ScNiB3 in Cmcm by r2SCAN → volume 9 Å³ per atom
Dy2PtSn in P2_1/m by r2SCAN+rVV10 → volume 24 Å³ per atom
DySeF in P4/nmm by HSE06+D3 → volume 17 Å³ per atom
Ca7CoNb8F48 in P-1 by r2SCAN → volume 17 Å³ per atom
La4Rh3 in I-43d by r2SCAN → volume 26 Å³ per atom; vs measured: volume 25.70 Å³/atom (diffraction)
LiCe3S6 in Cmc21 by r2SCAN+rVV10 → volume 23 Å³ per atom
NbSe4 in P4/mcc by r2SCAN → volume 23 Å³ per atom
Pb3TeO6 in C2/c by r2SCAN+rVV10 → volume 15 Å³ per atom
InGaSeS in P-3m1 by vdW-DF3-opt2 → volume 26 Å³ per atom
Cu2CdSiTe2S2 in C2 by r2SCAN → volume 23 Å³ per atom
Ag8Al7HfTe16 in I-4 by PBEsol → volume 30 Å³ per atom
SrIn2Te2Se2 in Cccm by r2SCAN+rVV10 → volume 33 Å³ per atom
Li2NiTiO4 in P2/m by r2SCAN+U → volume 9 Å³ per atom
antiperovskite Sr3SnO in Pm-3m by HSEsol → volume 26 Å³ per atom
WMo7 in R-3m by r2SCAN → volume 16 Å³ per atom
Hf7ZrO16 in P1 by r2SCAN+rVV10 → volume 11 Å³ per atom
Sb2Si3O9 in P6_3/m by r2SCAN+D4 → volume 13 Å³ per atom
Cd11Zn4ZrTe16 in I-42m by r2SCAN+rVV10 → volume 33 Å³ per atom
RaSc2O2 in I4/mmm by r2SCAN+rVV10 → volume 25 Å³ per atom
zinc-blende ZnS by r2SCAN+rVV10 → volume 19 Å³ per atom; vs measured: volume 19.84 Å³/atom (diffraction)
Fe2Sn13 in P-1 by r2SCAN → volume 27 Å³ per atom
CaRh6GeP3 in P-6m2 by r2SCAN → volume 14 Å³ per atom
silver indium telluride (AgInTe2) in I-42d by r2SCAN → volume 34 Å³ per atom; vs measured: volume 33.02 Å³/atom (diffraction)
SrPd2Zn2 in I4/mmm by r2SCAN → volume 20 Å³ per atom